Calculations on Ca3Ag3As2P in P3 with DFT (PBEsol) yield a calculated density of 5.721 g/cm³, an average distance from each atom to its closest neighbor of 2.765 Å, an a of 7.047 Å and a unit-cell parameter c of 8.432 Å.
Calculations on IrCo2NiCu4 in P4/mmm with DFT (PBEsol) yield a calculated density of 11.36 g/cm³, an average distance from each atom to its closest neighbor of 2.438 Å, an a of 2.863 Å, a unit-cell parameter c of 11.11 Å and an avg. NN distance at the Cu site (14 neighbors) of 2.618 Å.
With DFT (PBEsol), we obtain for ordered HgTe0.5S0.5 in No. 166 a calculated density of 9.802 g/cm³, an average distance from each atom to its closest neighbor of 2.829 Å, an a of 4.034 Å, a unit-cell parameter c of 20.23 Å and an avg. NN distance at the Hg site (6 neighbors) of 2.878 Å.
With DFT (PBEsol), we obtain for HgZrO2Se in P4/mmm a calculated density of 7.267 g/cm³, an average distance from each atom to its closest neighbor of 2.337 Å, an a of 4.010 Å, a unit-cell parameter c of 5.723 Å and an avg. NN distance at the Hg site (4 neighbors) of 2.836 Å.
Calculations on BaMgS2 in R-3m with DFT (PBEsol) yield a calculated density of 3.888 g/cm³, an average distance from each atom to its closest neighbor of 2.808 Å, an a of 4.079 Å, a unit-cell parameter c of 20.07 Å and an avg. NN distance at the Ba site (6 neighbors) of 3.086 Å.
With r2SCAN+rVV10, we obtain for IrOTe in No. 156 a calculated density of 11.00 g/cm³, an average distance from each atom to its closest neighbor of 2.353 Å, an a of 3.538 Å and an avg. NN distance at the Ir site (6 neighbors) of 2.402 Å.
With DFT (PBEsol), we obtain for Na3PS2Se2 in P21 a calculated density of 2.997 g/cm³, an average distance from each atom to its closest neighbor of 2.404 Å, an a of 7.077 Å, a b-axis lattice constant of 7.058 Å, a unit-cell parameter c of 7.149 Å and a cell angle beta (conventional cell) of 91.91 °.
With DFT (PBE), we obtain for ZrNbPb2O6 in No. 123 a calculated density of 8.145 g/cm³, an average distance from each atom to its closest neighbor of 2.223 Å, an a of 4.136 Å, a unit-cell parameter c of 8.278 Å and an avg. NN distance at the Nb site (6 neighbors) of 2.050 Å.
Calculations on TaO2 in P63/mmc with PBE+D3(BJ) yield a calculated density of 9.457 g/cm³, an average distance from each atom to its closest neighbor of 2.079 Å, an a of 2.963 Å, a unit-cell parameter c of 9.836 Å and an avg. NN distance at the Ta site (6 neighbors) of 2.079 Å. In experiments on TaO2 (phase not stated), the density is 10 g/cm³ (tetragonal).
With PBE+D3(BJ), we obtain for ordered NbS1.5Se0.5 in No. 164 (ordering with P-3m1 symmetry, 20% of pairs unlike) a calculated density of 5.168 g/cm³, an average distance from each atom to its closest neighbor of 2.486 Å, an a of 3.333 Å and a unit-cell parameter c of 24.11 Å.
Calculations on ZnFe6Ge in No. 10 with DFT (PBE) yield a calculated density of 7.996 g/cm³, an average distance from each atom to its closest neighbor of 2.469 Å, an a of 2.557 Å, a b-axis lattice constant of 7.912 Å, a unit-cell parameter c of 4.964 Å and a cell angle beta (conventional cell) of 102.0 °.
Calculations on Ti2Co in No. 225 with DFT (PBEsol) yield a calculated density of 5.501 g/cm³, an average distance from each atom to its closest neighbor of 2.475 Å, an a of 5.716 Å and an avg. NN distance at the Ti site (4 neighbors) of 2.475 Å.
Calculations on Na2BiAsSnS6 in No. 143 with DFT (r2SCAN) yield a calculated density of 4.044 g/cm³, an average distance from each atom to its closest neighbor of 2.520 Å, an a of 6.704 Å, a unit-cell parameter c of 6.761 Å and an avg. NN distance at the Na site (11 neighbors) of 3.328 Å.
With DFT (LDA), we obtain for Cs2CdSe2O6 in R-3m a calculated density of 5.452 g/cm³, an average distance from each atom to its closest neighbor of 2.013 Å, an a of 5.752 Å, a unit-cell parameter c of 20.16 Å and an avg. NN distance at the Cs site (9 neighbors) of 3.121 Å. In the lab, it shows a = 5.825, c = 20.801 Å (298 K, diffraction).
Calculations on Cu10LaSr in No. 191 with DFT (PBE) yield a calculated density of 7.365 g/cm³, an average distance from each atom to its closest neighbor of 2.622 Å, an a of 5.236 Å, a unit-cell parameter c of 8.187 Å and an avg. NN distance at the La site (18 neighbors) of 3.221 Å.
With DFT (PBEsol), we obtain for Mn2Co4GaPb in R-3m a calculated density of 10.44 g/cm³, an average distance from each atom to its closest neighbor of 2.415 Å, an a of 4.101 Å, a unit-cell parameter c of 20.39 Å and an avg. NN distance at the Pb site (8 neighbors) of 2.582 Å.
With rev-vdW-DF2, we obtain for TaMoTe4 in No. 164 a calculated density of 8.343 g/cm³, an average distance from each atom to its closest neighbor of 2.768 Å, an a of 3.604 Å, a unit-cell parameter c of 27.87 Å and an avg. NN distance at the Ta site (6 neighbors) of 2.792 Å.
Calculations on hexagonal CoNiP in P-62m with DFT (PBE) yield a calculated density of 7.600 g/cm³, an average distance from each atom to its closest neighbor of 2.221 Å, an a of 5.824 Å, a unit-cell parameter c of 3.316 Å and an avg. NN distance at the Co site (11 neighbors) of 2.519 Å.
With DFT (PBE), we obtain for La2Ag4TlCd in P4/mmm a calculated density of 8.818 g/cm³, an average distance from each atom to its closest neighbor of 3.137 Å, an a of 5.139 Å, a unit-cell parameter c of 7.316 Å and an avg. NN distance at the Tl site (8 neighbors) of 3.189 Å.
Calculations on SnSi3 in P3m1 with DFT (PBE) yield a calculated density of 3.521 g/cm³, an average distance from each atom to its closest neighbor of 2.436 Å, an a of 4.052 Å, a unit-cell parameter c of 6.731 Å and an avg. NN distance at the Sn site (4 neighbors) of 2.566 Å.
Calculations on zinc-blende HfC with DFT (PBEsol) yield a calculated density of 10.15 g/cm³, an average distance from each atom to its closest neighbor of 2.163 Å, an a of 4.996 Å and an avg. NN distance at the Hf site (4 neighbors) of 2.163 Å. In the lab, HfC (Fm-3m) shows a density of 12.7 g/cm³ (ceramic, 298 K).
Calculations on HgPbSe2 in No. 8 with r2SCAN+rVV10 yield a calculated density of 8.057 g/cm³, an average distance from each atom to its closest neighbor of 2.682 Å, an a of 11.91 Å, a b-axis lattice constant of 4.277 Å, a unit-cell parameter c of 4.579 Å and a cell angle beta (conventional cell) of 90.20 °.
With DFT (PBE), we obtain for β-quartz GeO2 in P6222 a calculated density of 3.435 g/cm³, an a of 5.427 Å and a unit-cell parameter c of 5.948 Å. Experiment gives GeO2 (tetragonal, P42/mnm) a density of 6.24 g/cm³.
With DFT (PBEsol), we obtain for B2 ScAg in Pm-3m a calculated density of 6.572 g/cm³, an average distance from each atom to its closest neighbor of 2.927 Å, an a of 3.380 Å and an avg. NN distance at the Sc site (8 neighbors) of 2.927 Å. When it is measured, a = 3.412 Å (diffraction).
With DFT (PBEsol), we obtain for ZrSiC2 in No. 156 a calculated density of 4.516 g/cm³, an average distance from each atom to its closest neighbor of 1.951 Å, an a of 3.365 Å, a unit-cell parameter c of 5.375 Å and an avg. NN distance at the Zr site (4 neighbors) of 2.132 Å.
With DFT (PBE), we obtain for NbTa2CN2 in No. 8 (ordering with Cm symmetry, 44% of pairs unlike) a calculated density of 11.61 g/cm³, an average distance from each atom to its closest neighbor of 2.095 Å, an a of 10.52 Å, a b-axis lattice constant of 5.878 Å, a unit-cell parameter c of 5.299 Å and a cell angle beta (conventional cell) of 120.2 °.
With DFT (r2SCAN), we obtain for CdRb4AsP in No. 160 a calculated density of 3.173 g/cm³, an average distance from each atom to its closest neighbor of 3.039 Å, an a of 6.009 Å, a unit-cell parameter c of 28.13 Å and an average distance from the Rb site to its first coordination shell of 3.839 Å.
Calculations on ScCoGa5 in P4/mmm with DFT (PBE) yield a calculated density of 6.581 g/cm³, an average distance from each atom to its closest neighbor of 2.576 Å, an a of 4.145 Å, a unit-cell parameter c of 6.645 Å and an avg. NN distance at the Sc site (12 neighbors) of 2.905 Å.
Calculations on ZrSO5 in No. 62 with DFT (PBE) yield a calculated density of 2.923 g/cm³, an average distance from each atom to its closest neighbor of 1.612 Å, an a of 11.76 Å, a b-axis lattice constant of 5.603 Å, a unit-cell parameter c of 7.012 Å and an avg. NN distance at the Zr site (6 neighbors) of 2.114 Å.
Calculations on PtPdSbAs in No. 156 with DFT (PBEsol) yield a calculated density of 10.94 g/cm³, an average distance from each atom to its closest neighbor of 2.657 Å, an a of 3.980 Å, a unit-cell parameter c of 5.514 Å and an avg. NN distance at the As site (6 neighbors) of 2.663 Å.
With DFT (PBEsol), we obtain for L12 NiFe3 (remark: doubtful) a calculated density of 8.657 g/cm³, an average distance from each atom to its closest neighbor of 2.485 Å, an a of 3.514 Å and an avg. NN distance at the Ni site (12 neighbors) of 2.485 Å.
With DFT (PBEsol), we obtain for SbBP2 in No. 160 (external pressure of 4.5 GPa) a calculated density of 4.916 g/cm³, an average distance from each atom to its closest neighbor of 2.081 Å and an avg. NN distance at the Sb site (4 neighbors) of 2.968 Å.